Within DFT (PBEsol), InGaAl2N4 in Pm (+1.5% uniaxial strain along [100], other dimensions held) is found to have a static k value of 10.
As measured, unstrained SiO2 (amorphous, quartz glass) has a static permittivity of 3.8. stishovite (silicon(IV) oxide) in P4$_{2}$/mnm (+2.4% shear strain between [100] and [001]) was studied in DFT-LDA, where its static k value equals 10.
Within DFT (PBEsol), ScInN2 in P3m1 is found to have a static k value of 13.
Within DFT (PBEsol), rhombohedral B1 N2 Sc1 in R3m (on the lattice of GaBN2) is found to have a static k value of 17.
Within DFT (PBE), tetragonal calcium chromate(VI) (CaCrO$_{4}$) in I4$_{1}$/amd (+1.5% biaxial strain in the (001) plane, other dimensions held) is found to have a static k value of 9.
When BP (F-43m) at ambient pressure is measured, the static permittivity is 11. Within DFT-LDA, wurtzite boron monophosphide (at 7.5 GPa) is found to have a static k value of 9.
As measured, SnO2 (P42/mnm) has a static permittivity of 9 (ceramic). rutile tin(IV) oxide was studied in DFT (PBE) (remark: doubtful), where its static k value equals 13.
Within PBE+D3(BJ), tetragonal Bi1 Ca1 F1 S2 in P4/nmm (remark: doubtful) is found to have a static k value of 68.
monoclinic thorium titanate (ThTi$_{2}$O$_{6}$) in C2/c (+0.5% uniaxial strain along [010]) was studied in r2SCAN meta-GGA, where its static k value equals 34.
Within r2SCAN meta-GGA, zincblende germanium carbide in F$\bar{4}$3m (+3.6% uniaxial strain along [111], other dimensions held) is found to have a static k value of 11.
Within DFT (PBEsol), trigonal Ga1 In1 O6 Sc2 in P$\bar{3}$m1 (-1% biaxial strain in the (0001) plane) is found to have a static k value of 26.
Within DFT (PBEsol), monoclinic Lu1 O7 Si2 Y1 in C2 is found to have a static k value of 9.
In experiments on BaF2 (Fm-3m), the static permittivity is 7.33 (cubic, at 2 MHz). cubic BaF2 in Fm-3m was studied in DFT (PBE), where its static k value equals 8.
In the lab, Ga2S3 (γ, F-43m) at ambient pressure shows a static permittivity of 7.5 (298 K, infrared reflectivity). Within DFT-LDA, orthorhombic digallium trisulfide (Ga$_{2}$S$_{3}$) in Imm2 (at 4 GPa) is found to have a static k value of 10.
orthorhombic Mg1 O3 Zn2 in Imm2 was studied in DFT (PBE), where its static k value equals 8.
Experimentally, unstrained SiC (zincblende, F-43m) has a static permittivity of 9.72 (low frequency). 3C-SiC in F-43m (+1% biaxial strain in the (001) plane, other dimensions held) was studied in DFT (PBEsol), where its static k value equals 11.